We ran a relaxation time of 10 fs in r2SCAN with spin-orbit coupling on trigonal CaZn2P2 (P-3m1) (temperature: 600, doping: 21) and found that its peak thermoelectric power factor (PF) for electrons at 600 K with a constant relaxation time of 10 fs is 49.5 μW/(cm K²) and its p-type power factor maximised over carrier concentration at 600 K for a 10 fs scattering time is 25.1 μW/(cm K²). We ran an optimally tuned hybrid (PBE-based) on rhombohedral CaLa3ON3 (R3m) and found that its SR exact-exchange weight from optimal tuning is 14.6 % and its mean-square spread of the Wannier orbital chosen for optimal tuning is 2.46 Å². When tetragonal Ba2OSe (P4/nmm) is calculated with HSE06+D3, the computed smallest direct band-gap energy E_g,dir is 2.98 eV, the mass density is 5.48 g/cc and the E_hull (compound itself excluded from the hull) is 38 meV per atom. We ran a learned potential, harmonic, on a structure that the potential relaxed and DFT didn't on tetragonal TlPdPSe4 (P42/mnm) (element: Tl) and found that its frequency of the softest zone-centre optic mode with a machine-learning interatomic potential (negative when imaginary) is 18 cm⁻¹, its ML-potential frequency of the top Gamma-point phonon excluding the LO shift is 486 cm⁻¹, its lowest phonon frequency at cell-doubling wavevectors from a machine-learning potential (negative if imaginary) is 11 cm⁻¹, its largest imaginary phonon frequency from a machine-learning potential (given as negative, 0 if none) is 0 cm⁻¹, its maximum phonon frequency (machine-learning potential) is 486 cm⁻¹ and its ⟨ω_ph⟩ (ML potential) is 164 cm⁻¹. We ran r²SCAN on monoclinic barium squarate (BaC4O4) (C2/m) and found that its computed electronic band gap is 3.0 eV. We ran r2SCAN+D3 on tetragonal silica (SiO2) (I4/mcm) and found that its average volume per atom is 12 Å³ per atom. As measured, SiO2 (P3221) has a volume of 12.55 Å³/atom (diffraction). When cubic AcPdH3 (Pm-3m) is calculated with linear response in PBEsol, the λ is 0.32. When orthorhombic CsBi3S5 (Pnma) is calculated with r2SCAN, of the electrons alone, at long wavelengths, the optical birefringence is 0.490 and the refractive index n is 2.941. When hexagonal thallium indium diselenide (TlInSe2) (P63/mmc) (temperature: 600, carriers: electrons, doping: 19) is calculated with r²SCAN, the AMSET-calculated n-type mobility at 600 K along the axis with the second-highest mobility is 26 cm²/Vs, the fraction of electron scattering due to polar phonons in the pure crystal at 600 K is 96 %, the μ_n from AMSET at 600 K and 10¹⁹ electrons/cm³ is 62 cm²/Vs, the electrical conductivity at an electron concentration of 10¹⁹ cm⁻³ and 600 K (AMSET) is 99 S/cm, the deformation potential Ξ of the conduction band is 1.7 eV and the high-frequency dielectric constant used as input to AMSET is 10.7. We ran HSE on orthorhombic CsYZnTe3 (Cmcm) and found that its computed electronic band gap is 2.2 eV. When Cu4TiSe4 (P-43m) (temperature: 300) is calculated with Boltzmann equation in PET-MAD, on a structure that the potential relaxed and DFT didn't, the MLIP-BTE ⟨κ_lat⟩ at 300 K is 3.13 W/mK, the lattice contribution to the thermal conductivity at 300 K, maximum over all directions (Boltzmann transport, machine-learnt potential) is 3.13 W/mK, the Boltzmann-transport lattice thermal conductivity κ_l along the poorest-conducting direction at 300 K from a machine-learned force field is 3.13 W/mK, the κ_L anisotropy (max/min) at 300 K from the phonon BTE with an ML potential is 1.00, the mean lattice contribution to the thermal conductivity at 300 K with all elements monoisotopic (Boltzmann equation, machine-learnt potential) is 3.14 W/mK and the average phonon broadening relative to mode frequency at 300 K from the BTE with a machine-learning force field is 4.3 %. When trigonal Sr3Y5As4 (P-3m1) is calculated with a learned potential, which relaxed it where DFT didn't, the volume after relaxation with a machine-learning potential only is 32.37 Å³ per atom, the energy of formation from structural optimisation using only a machine-learning force field is -1.116 eV atom⁻¹ and the energy above hull after MLIP-only relaxation is 68 meV per atom. When trigonal KCu3S2 (P-3m1) is calculated with HSE, the net magnetic moment μ is 0.0 μ_B/atom. When beta-germanium telluride is calculated with rev-vdW-DF2, the net magnetic moment μ is 0.0 μ_B/atom. We ran r2SCAN+rVV10 on trigonal PtZrSe4 (P-3m1) (temperature: 300) and found that its highest directional κ_L at 300 K (r2SCAN+vdW) is 33.2 W/mK, its κ_lat anisotropy (most conductive over least conductive direction) at T = 300 K in r2SCAN with a dispersion correction is 32.6, its lattice contribution to the thermal conductivity at 300 K (directional average, single isotope per element, r2SCAN + BTE) is 23.54 W/mK, its mode-averaged phonon linewidth normalized by frequency at 300 K in r2SCAN with van der Waals corrections is 1.1 %, its four-phonon scattering fraction for heat-carrying modes at 300 K from the Boltzmann transport equation with r2SCAN is 7 % and its phonon MFP at 50% of cumulative κ_L at 300 K from the Boltzmann transport equation with r2SCAN is 123.2 nm. We ran r2SCAN+rVV10 on CsCl3 (Pnma) and found that its mass density is 3.04 g/cc, its E_hull (compound itself excluded from the hull) is -21 meV per atom and its cohesion energy is 2.51 eV atom⁻¹. We ran r2SCAN, of the electrons alone, at long wavelengths on rhombohedral Na3IrF6 (R-3) and found that its optical birefringence is 0.030 and its refractive index n is 1.467. When rhombohedral rhodium(III) sulfide (Rh2S3) (R-3) is calculated with r²SCAN, the net magnetic moment μ is 0.0 μ_B/atom. When orthorhombic TlVO2(SeO3) (Pna21) is calculated with r²SCAN, the average volume per atom is 15 Å³ per atom. When orthorhombic Ca7TlIn2N2 (Cmmm) is calculated with r2SCAN+rVV10, the mass density is 4.24 g/cc, the E_hull (compound itself excluded from the hull) is 11 meV per atom, the cohesion energy is 3.54 eV atom⁻¹ and the DOS(E_F) is 0.45 per eV per atom. We ran r²SCAN on orthorhombic copper zinc silicon selenide and found that its formation enthalpy is -0.5 eV atom⁻¹. We ran r²SCAN on rhombohedral Ti4Mo3Zn (R-3m) and found that its largest atomic magnetic moment is 0.79 μ_B, its saturation magnetization is 0.33 T, its Fermi-level spin polarization magnitude is 0.0 % and its FM stabilisation energy against the most favourable competing order is 8 meV per magnetic atom. When orthorhombic ordered Rb0.5Li0.5I (Pna21) is calculated with r²SCAN, the clamped-ion permittivity ε_∞ computed with the r2SCAN functional is 2.83. When cubic Cs3BiO3 (P213) is calculated with DD-r2SCANH with spin-orbit coupling, the computed electronic band gap is 5.5 eV.